crystal	symmetry	method	result	measured
NiPt4La	P6/mmm	PET-OMat-S (machine-learned potential)	elastic stiffness c44 73.07 GPa; Voigt-Reuss-Hill Poisson ratio ν_VRH 0.310; longitudinal sound velocity vl (polycrystalline) 4.206 km s⁻¹; speed of sound (shear waves, polycrystal) 2.209 km s⁻¹; Debye characteristic temperature from elastic data 280.5 K	-
In5NiRh4	P4/mmm	MACE-MPA-0 (machine-learned potential)	elastic stiffness c44 70.81 GPa; Voigt-Reuss-Hill Poisson ratio ν_VRH 0.355; longitudinal sound velocity vl (polycrystalline) 4.334 km s⁻¹; speed of sound (shear waves, polycrystal) 2.053 km s⁻¹; Debye characteristic temperature from elastic data 269.0 K	-
Bi2AuSb	R-3m	SevenNet-l3i5 (machine-learned potential)	elastic stiffness c44 27.40 GPa; Voigt-Reuss-Hill Poisson ratio ν_VRH 0.380; longitudinal sound velocity vl (polycrystalline) 2.730 km s⁻¹; speed of sound (shear waves, polycrystal) 1.201 km s⁻¹; Debye characteristic temperature from elastic data 131.1 K	-
BaPdAg2	R-3m	PET-MAD-S 1.6 (machine-learned potential)	elastic stiffness c44 9.42 GPa; Voigt-Reuss-Hill Poisson ratio ν_VRH 0.335; longitudinal sound velocity vl (polycrystalline) 3.175 km s⁻¹; speed of sound (shear waves, polycrystal) 1.582 km s⁻¹; Debye characteristic temperature from elastic data 179.1 K	-
CuSrO6I	P312	SevenNet-l3i5 (machine-learned potential)	elastic stiffness c44 33.35 GPa; Voigt-Reuss-Hill Poisson ratio ν_VRH 0.308; longitudinal sound velocity vl (polycrystalline) 5.163 km s⁻¹; speed of sound (shear waves, polycrystal) 2.721 km s⁻¹; Debye characteristic temperature from elastic data 374.3 K	-
Cu4Al3	R3	PET-MAD-S 1.6 (machine-learned potential)	elastic stiffness c44 25.88 GPa; maximum phonon frequency at Γ (simulation cell) 356.4 cm-1; Voigt-Reuss-Hill Poisson ratio ν_VRH 0.379; longitudinal sound velocity vl (polycrystalline) 5.025 km s⁻¹; speed of sound (shear waves, polycrystal) 2.219 km s⁻¹; Debye characteristic temperature from elastic data 318.2 K	-
Al5Zn3	R-3m	MACE-MPA-0 (machine-learned potential)	elastic stiffness c44 24.55 GPa; maximum phonon frequency at Γ (simulation cell) 285.2 cm-1; Voigt-Reuss-Hill Poisson ratio ν_VRH 0.390; longitudinal sound velocity vl (polycrystalline) 4.681 km s⁻¹; speed of sound (shear waves, polycrystal) 1.991 km s⁻¹; Debye characteristic temperature from elastic data 265.3 K	-
geikielite (TiMgO3)	-	PET-MAD-S 1.6+D3(BJ) (machine-learned potential)	elastic stiffness c44 87.63 GPa; Voigt-Reuss-Hill Poisson ratio ν_VRH 0.270; longitudinal sound velocity vl (polycrystalline) 8.707 km s⁻¹; speed of sound (shear waves, polycrystal) 4.891 km s⁻¹; Debye characteristic temperature from elastic data 749.5 K	longitudinal speed of sound 8.38 km/s (ilmenite structure, polycrystal), transverse speed of sound 4.49 km/s (ilmenite structure, polycrystal), Debye temperature 687 K (from elastic constants, from the density and sound velocities measured by Liebermann)
Co5RhRu2	P3m1	PET-OMat-S (machine-learned potential)	elastic stiffness c44 99.33 GPa; Voigt-Reuss-Hill Poisson ratio ν_VRH 0.251	-
Bi2PdCa6	P-62m	PET-OMat-S (machine-learned potential)	elastic stiffness c44 19.87 GPa; Voigt-Reuss-Hill Poisson ratio ν_VRH 0.257; longitudinal sound velocity vl (polycrystalline) 3.562 km s⁻¹; speed of sound (shear waves, polycrystal) 2.038 km s⁻¹; Debye characteristic temperature from elastic data 213.0 K	-
NiPt2Co5	R3m	PET-OMat-S (machine-learned potential)	elastic stiffness c44 60.79 GPa; Voigt-Reuss-Hill Poisson ratio ν_VRH 0.317	-
Ca5Se4Te	I4/m	PET-MAD-S 1.6 (machine-learned potential)	elastic stiffness c44 27.40 GPa; Voigt-Reuss-Hill Poisson ratio ν_VRH 0.222; longitudinal sound velocity vl (polycrystalline) 4.869 km s⁻¹; speed of sound (shear waves, polycrystal) 2.910 km s⁻¹; Debye characteristic temperature from elastic data 317.7 K	-
CoRhTa4	P4/mcc	PET-OMat-S (machine-learned potential)	elastic stiffness c44 62.58 GPa; Voigt-Reuss-Hill Poisson ratio ν_VRH 0.366; longitudinal sound velocity vl (polycrystalline) 4.503 km s⁻¹; speed of sound (shear waves, polycrystal) 2.072 km s⁻¹; Debye characteristic temperature from elastic data 273.5 K	-
HgMg4SeTe4	I-4	PET-OMat-S+D3(BJ) (machine-learned potential)	elastic stiffness c44 17.62 GPa; maximum phonon frequency at Γ (simulation cell) 289.5 cm-1; Voigt-Reuss-Hill Poisson ratio ν_VRH 0.363; longitudinal sound velocity vl (polycrystalline) 3.482 km s⁻¹; speed of sound (shear waves, polycrystal) 1.615 km s⁻¹; Debye characteristic temperature from elastic data 170.9 K	-
GaPtSr	P-6m2	PET-OMAD-S (machine-learned potential)	elastic stiffness c44 22.09 GPa; Voigt-Reuss-Hill Poisson ratio ν_VRH 0.360; longitudinal sound velocity vl (polycrystalline) 3.330 km s⁻¹; speed of sound (shear waves, polycrystal) 1.558 km s⁻¹; Debye characteristic temperature from elastic data 182.0 K	-
Sr2AsCl	R-3m	PET-OMat-S (machine-learned potential)	elastic stiffness c44 15.01 GPa; Voigt-Reuss-Hill Poisson ratio ν_VRH 0.236; longitudinal sound velocity vl (polycrystalline) 3.673 km s⁻¹; speed of sound (shear waves, polycrystal) 2.159 km s⁻¹; Debye characteristic temperature from elastic data 224.3 K	-